Computed values

CdZnSSe (space group P3m1) | PBEsol+D3 | average electron effective mass: 0.10 m₀
orthorhombic aluminium antimonide (space group Cmcm), uniaxial strain ε = +3% along [010] | DFT-PBEsol (remark: without LO-TO splitting) | top zone-centre optical mode: 259 cm^-1; vs expt.: unstrained AlSb (F-43m): highest zone-centre phonon = 319 cm⁻¹ (infrared reststrahlen reflectivity)
tetragonal ordered K0.5Na0.5AlTe2 (space group I422) | PET-OMAD-S (machine-learned potential) (remark: without LO-TO splitting) | top zone-centre optical mode: 332 cm^-1
TiSiN (space group I41md) | DFT-PBE | volume per atom: 11.4 Å³ per atom
rhombohedral scandium orthoaluminate (space group R3c) | SevenNet-l3i5+D3(BJ) (machine-learned potential) (remark: without LO-TO splitting) | top zone-centre optical mode: 703 cm^-1
monoclinic ordered NbAs0.25P0.75 (space group Cm) | DFT-PBE | formation enthalpy: -0.93 eV/atom
Mg2AlNbS6 (space group R3) | PET-OMat-S (machine-learned potential) | C44: 10.49 GPa | VRH Poisson's ratio: 0.322 | longitudinal wave speed cL in a polycrystal: 5.153 km/s | aggregate shear-wave velocity VS: 2.641 km/s | Debye temperature from elastic constants: 321.9 K
orthorhombic SnNbGe2 (space group Pmm2) | DFT-PBEsol | ρ: 6.188 g/cm3 | mean NN distance: 2.623 Å | a: 2.871 Å | lattice constant b: 4.681 Å | unit-cell edge length c: 7.127 Å | average Nb-site bond length (4 nearest neighbors): 2.704 Å
H2MnO2, 2D sheet, in-plane strain: -1%, biaxial | PW91 | lowest zone-center optical phonon frequency (negative if imaginary): 232.5 cm^-1
orthorhombic Ta2CrC3 (space group Immm) | TPSS | net magnetization: 0.37 μB/atom
monoclinic Ta3VO10 (space group Pm), pressure: 12 GPa | DFT (LDA) | maximum first-shell V–neighbour separation r_max: 1.892 Å | volume change: -9.642 %
orthorhombic CdZn2S2Se (space group Imm2) | DFT-PBEsol | calculated bandgap energy: 1.14 eV
hexagonal carborundum (space group P-6m2) | DFT-PBE | ρ: 3.643 g/cm3 | mean NN distance: 2.095 Å | a: 2.866 Å | unit-cell edge length c: 2.569 Å | minimum distance from Si to any other atom: 2.095 Å; vs expt.: SiC (phase not stated): density = 3.22 g/cm³ (298 K)
orthorhombic Ag3Cu3Al2 (space group Pmm2) | PET-OMat-S (machine-learned potential) (remark: without LO-TO splitting) | top zone-centre optical mode: 274 cm^-1
trigonal ordered CuIn0.5Ga0.5O2 (space group P-3m1) | DFT-PBEsol | lowest zone-center optical phonon frequency (negative if imaginary): 41.26 cm^-1
siderite (iron(II) carbonate) (space group R-3c), under biaxial strain of -0.8% in the (0001) plane | SevenNet-l3i5 (machine-learned potential) | volume per atom: 10.1 Å³ per atom; vs expt.: unstrained FeCO3 (R-3c): volume = 9.77 Å³/atom (diffraction)